Computed values

| Formula | Symmetry | System | Functional | Remark | Result | experiment |
|---|---|---|---|---|---|---|
| HfZrO4 | I41/a | (110) surface, 7.1 Å film | PBEsol | - | surface energy per unit area 1.1 J/m² | - |
| Sn | Fm-3m | - | r2SCAN | - | V/N 27 A^3/atom | Sn (I41/amd): volume = 27.05 Å³/atom (diffraction) |
| dicopper tin trisulfide(010) surface | Cc | 5.7 Å thick | HSE06 | - | calculated direct band gap 1.287 eV | - |
| Al₃Sb₂P(100) surface | I4̄m2 | 10.6 Å thick | PBE | - | EA 4.4 eV | - |
| GaIn₂Sb₃ | P3m1 | neutral antimony vacancy (next to 1 Ga and 3 In), calculated in a cell of 24 atoms | r2SCAN | - | density of states within about 0.4 eV of the Fermi energy 0.116 states/eV per atom | - |
| SnAgAu₂ | Cmcm | - | PET-OMAD-S (machine-learned potential) | - | V/N 19 A^3/atom | - |
| Ir₃Li(100) surface | Imm2 | 6.7 Å thick | optB88-vdW | doubtful: it includes the strain energy of another functional's geometry | surface energy per unit area 3.0 J/m² | - |
| TaNi3 | Pmmn | - | PBEsol | doubtful: it includes the strain energy of another functional's geometry | formation energy -0.4 eV per atom | - |
| Pb₂SSe | R3̄m | phosphorus replacing sulfur, with 25% phosphorus | HSE06 | - | calculated largest eigenvalue gap in the neighborhood of the Fermi level 0.226 eV; calculated highest occupied to lowest unoccupied eigenvalue gap 0.000 eV | undoped PbS0.5Se0.5 (alloy, Fm-3m): band gap = 0.33 eV (300 K) |
| Al₂Ga₂InAs₅(010) surface | Imm2 | 6.1 Å thick | RPBE | - | valence band maximum below the vacuum level 4.8 eV | - |
| tritin tetranitride | P31c | neutral nitrogen vacancy (site 4 of 4), calculated in a cell of 28 atoms | PBEsol | doubtful | total spin magnetic moment of the cell 0.081 Bohr magnetons; max. atomic spin moment m_s 0.008 Bohr magnetons | - |
| Nb2CN | P4/mmm | - | r2SCAN | doubtful: the cell and its end members may not have kept one structure | mixing enthalpy with respect to Fm3̄m NbC and Fm3̄m NbN -9.247 meV atom⁻¹ | - |
| Nb₂TaHf₂C₅ | C2/m | - | rev-vdW-DF2 | - | density of states within about 0.4 eV of the Fermi energy 0.295 states/eV per atom | - |
| CuNa₃O₂ | Ibam | neutral sodium vacancy (11-fold site), calculated in a cell of 24 atoms | PBEsol | - | average outward relaxation of the first-neighbor shell around the defect -0.089 Å; maximum displacement of a host atom from its unrelaxed position 0.398 Å | - |
| chalcopyrite SnCdSb₂ | - | indium replacing tin, 12.5% In doping, +0.75% biaxial strain in the (001) plane | PBEsol | - | a-axis lattice constant 6.545 Å; avg. dopant–NN distance (4 neighbors) 2.814 Å; relative change in volume per atom -0.313 % | - |
| Ga₂TeSe | - | neutral antisite selenium on the gallium sublattice (next to 1 Ga and 3 Te) in a sheet, 64-atom supercell, elemental reference states | PBE+D3 | doubtful: it includes the strain energy of another functional's geometry | energy of formation 2.1 eV | - |